Mn2AlSb (manganese aluminum antimonide) (P2_1), (001) face, 14.8 Å film by GGA-PBE -> calculated electronic band gap 0.00 eV
wurtzite GaAs, (10-10) face, 13.9 Å film by GGA-PBEsol -> conduction band minimum below the vacuum level 4.07 eV [measured: GaAs (F-43m): electron affinity = 4.07 eV (300 K)]
PtAsF (P3m1), free-standing 2D crystal, 1 layer by rev-vdW-DF2 (remark: doubtful) -> valence band maximum below the vacuum level 6.18 eV
TaWS4 (tantalum tungsten sulfide) (Pmma), free-standing 2D crystal, 4 layers by PBE+D3(BJ) -> cleaving energy 0.59 J m⁻²
Cd2SSe (P3m1), P substituting for Se (P_Se), 1 in 9 by PET-OMat-S (machine-learned potential) -> substitution energy E_sub 1.66 eV
PbO-type FeTe, free-standing 2D crystal, 1 layer by PBE+D3(BJ) -> average nearest-neighbour interatomic distance 2.546 Å, distance between the outermost atomic planes 3.702 Å, a 3.567 Å
TaReS2Te2 (Imm2), (110) face, 5.1 Å film by GGA-PBE (remark: doubtful: it includes the strain energy of another functional's geometry) -> E_surf 0.48 J m⁻²
hexagonal InN, (10-10) face, 6.1 Å film by GGA-PBEsol -> E_surf 1.27 J m⁻²
Ga4Te3Se (P3m1), neutral Te-on-Se antisite, 32-atom cell by r²SCAN+D3(BJ) -> mean outward displacement of first-shell atoms from the defect site 0.080 Å, displacement d_max of the most displaced host atom 0.080 Å
Y2Sc2Si3 (yttrium scandium silicide) (P-6m2), neutral interstitial Si (Si_i), 28-atom cell by r²SCAN -> mean density of states in a window of roughly ±0.4 eV centred on EF 0.537 states/eV per atom
Rb (Im-3m) by GGA-PBE -> mean density of states in a window of roughly ±0.4 eV centred on EF 0.910 states/eV per atom
pretulite (ScPO4), (110) face, 7.0 Å film by GGA-PBEsol -> E_surf 0.90 J m⁻²
SrCuNiAs2 (strontium copper nickel arsenide) (I-4m2), (100) face, 6.2 Å film by MACE-MPA-0 (machine-learned potential) -> E_surf 0.83 J m⁻²
GeSi3 (P3m1), neutral Si vacancy (site 7 of 9), 36-atom cell by TPSS (remark: doubtful) -> cell spin magnetic moment 0.375 μB, largest local magnetic moment (spin contribution) 0.027 μB
FeCo5 intermetallic (P-6m2), (11-20) face, 7.4 Å film by r²SCAN -> magnetic moment 1.98 μ_B/atom
ε-CoSi, In substituting for Si (In_Si), 1 in 16 by PET-OMat-S+D3(BJ) (machine-learned potential) -> substitution energy E_sub 2.74 eV
WMoSeSTe2, sheet by Stillinger-Weber (force field) -> mixing energy relative to isostructural WMoS2Te2 and WMoSe2Te2 sheets 0.658 meV atom⁻¹
SnSi (tin silicide) (F-43m) by GGA-PBEsol -> Debye temperature (elastic) 320.3 K
4H-GaSe, free-standing 2D crystal, 4 layers by vdW-DF2 (remark: doubtful) -> valence band maximum below the vacuum level 5.37 eV [measured: GaSe (P-6m2): ionisation energy = 5.4 eV (ultraviolet photoemission in ultrahigh vacuum)]
AlPS4 (I-4), (100) face, 5.5 Å film by r²SCAN -> valence band maximum below the vacuum level 6.42 eV
Mg2In3AlO8 (magnesium indium aluminum oxide) (R-3m), neutral In on the Mg site (In_Mg), 28-atom cell, from the pure elements by PET-OMat-S (machine-learned potential) -> formation energy E_f 3.45 eV
InGa2As3 (indium gallium arsenide) (I-4m2), (100) face, 10.4 Å film by rVV10 -> E_surf 0.68 J m⁻²
LiMgVO4 (lithium magnesium vanadium oxide) (Cmcm), P substituting for O (P_O) (4-fold site), 1 in 16 by GGA-PBE -> a 5.891 Å, lattice constant b 8.731 Å, c-axis lattice parameter 6.359 Å, average nearest-neighbor distance at the doped site 2.199 Å, volumetric strain based on volume per atom 5.714 %
berndtite (SnS2) (P-3m1), free-standing 2D crystal, 3 layers by PBE0@PBE -> valence band maximum below the vacuum level 7.60 eV [measured: SnS2 (P-3m1): ionisation energy = 6.44 eV (single crystal, 300 K, slight surface contamination, possible band bending, XPS)]